Computed values

DFT-HSE06 predicts that Na2AuAs (Cmcm) has a calculated smallest direct gap of 0.799 eV.
BLYP predicts that Hf4PtZn (Cmmm) has an enthalpy of formation of -0.50 eV atom⁻¹.
SevenNet-0+D3(BJ) (machine-learned potential) predicts that In2NP (P3m1, no. 156) ((0001) plane strained biaxially by +0.75%) (remark: without LO-TO splitting) has a highest phonon wavenumber at q = 0 (without LO–TO splitting) of 472 cm⁻¹.
PET-MAD-S 1.6+D3(BJ) (machine-learned potential) predicts that MgO (P42/mnm) has a V/N of 12.2 Å3/atom. When MgO (Fm-3m) is measured, the volume is 9.35 Å³/atom (300 K, diffraction).
DFT-r2SCAN gives PbGeSTe (Cm, no. 8) a lowest zone-center optical phonon frequency (negative if imaginary) of -45.83 cm⁻¹.
Stillinger-Weber (force field) predicts that ordered ZnS0.25Se0.75 (P3m1, no. 156) (pressure: 6 GPa) (remark: without LO-TO splitting) has a highest phonon wavenumber at q = 0 (without LO–TO splitting) of 468 cm⁻¹.
HSEsol predicts that titanium mononitride (P63/mmc, no. 194) (starting prototype: wurtzite) has a DOS within ~0.2 eV of EF of 0.387 states/eV per atom and an average band velocity magnitude at EF of 6.065 10⁵ m/s.
DFT-HSE06 gives Hf3GeSn2 (P3m1) (remark: without LO-TO splitting) a highest phonon wavenumber at q = 0 (without LO–TO splitting) of 220 cm⁻¹.
DFT-PBEsol predicts that GeTiO4 (Pmmm, no. 47) has a lowest zone-center optical phonon frequency (negative if imaginary) of -35.24 cm⁻¹.
DFT-r2SCAN gives GaAlB3N5 (R3m, no. 160) (pressure: 5 GPa) a V/N of 7.7 Å3/atom.
DFT-PBEsol predicts that Y3SiC (Pm-3m) has an enthalpy of formation of -0.54 eV atom⁻¹.
rVV10 predicts that In2Ga2S3Se (R3m, no. 160) has a calculated smallest direct gap of 0.396 eV.
DFT-r2SCAN gives InAl2P2Sb (P3m1, no. 156) ((0001) plane strained biaxially by +3.6%) a unit cell dimension a of 4.246 Å, a unit-cell edge length c of 10.07 Å, a mass density of 3.724 g/cm³, a mean nearest-neighbour distance of 2.504 Å, a minimum first-shell coordination distance d_min of In of 2.555 Å and a d_max from In to its first coordination shell of 2.726 Å.
DFT (LDA) predicts that La2NiN2 (I4/mmm, no. 139) has a DOS within ~0.2 eV of EF of 0.269 states/eV per atom.
r2SCAN+SOC predicts that TiRuCu (I4mm, no. 107) has an enthalpy of formation of -0.29 eV atom⁻¹.
PET-OMat-S (machine-learned potential) gives Mg3Zn2S3Se2 (R3m, no. 160) a V/N of 23.4 Å3/atom.
optB86b-vdW gives IrAg7 (Fm-3m, no. 225) a V/N of 16.6 Å3/atom.
DFT-r2SCAN predicts that chalcopyrite CuTlTe2 ((001) plane strained biaxially by -1%) (remark: without LO-TO splitting) has a highest phonon wavenumber at q = 0 (without LO–TO splitting) of 172 cm⁻¹.
MACE-MPA-0 (machine-learned potential) predicts that RhPtNiAl3 (P3m1, no. 156) ((0001) plane strained biaxially by -1.5%) has a V/N of 13.3 Å3/atom.
DFT-HSE06 predicts that In4Al3Sb4As3 (R3m) (on the lattice of Ga4Al3Sb4As3) has a calculated smallest direct gap of 0.314 eV.
DFT-r2SCAN gives V2W (C2/m) (remark: without LO-TO splitting) a highest phonon wavenumber at q = 0 (without LO–TO splitting) of 287 cm⁻¹.
DFT-r2SCAN predicts that TaMoAsP (Imm2, no. 44) (keeping the TaNbAsP lattice) (remark: doubtful) has a direction-averaged ωp of 3.917 eV.
DFT-HSE06 predicts that ordered Sn0.3Si0.7 (I-4m2, no. 119) ((001) plane strained biaxially by -1.5%) has an E_strain of 4.833 meV per atom and a mean biaxial stress (tension positive) of -2.174 GPa.
DFT-r2SCAN gives CsCd2GaSe4 (I-42m, no. 121) an effective mass of electrons of 0.09 m_0.
DFT-HSE06 gives Ga3AlPAs3 (Amm2) (+0.75% biaxial strain in the (001) plane) a calculated band gap Eg of 1.65 eV.
DD-r2SCANH predicts that Ge3Se4O2 (P1, no. 1) ((010) plane strained biaxially by -2.4%) has a calculated smallest direct gap of 2.754 eV.
DFT-PBEsol gives TaRuCo (P63/mmc, no. 194) (+3% [0001] uniaxial strain) a V/N of 13.7 Å3/atom.
DFT-r2SCAN gives lithium persulfide (P-1, no. 2) a static εr of 8.8.
DFT-PBEsol gives RbCsS (F-43m, no. 216) (remark: without LO-TO splitting) a highest phonon wavenumber at q = 0 (without LO–TO splitting) of 139 cm⁻¹.
DFT (LDA) gives GaAl2As3 (Immm) a Debye temperature from elastic constants of 306.2 K.
DFT-PBEsol predicts that MoTi5C4Si2 (P3m1, no. 156) has a lowest zone-center optical phonon frequency (negative if imaginary) of 92.59 cm⁻¹, a phonon-limited basal-plane resistivity at room temperature of 19.87 μΩ cm, an e-ph resistivity at room temperature (I ∥ c) of 36.69 μΩ cm, an electron-phonon coupling strength λ of 0.302 and an electron MFP at room temperature of 8.843 nm.
DFT-r2SCAN predicts that NbRh2Al (Fm-3m) has an enthalpy of formation of -0.69 eV atom⁻¹.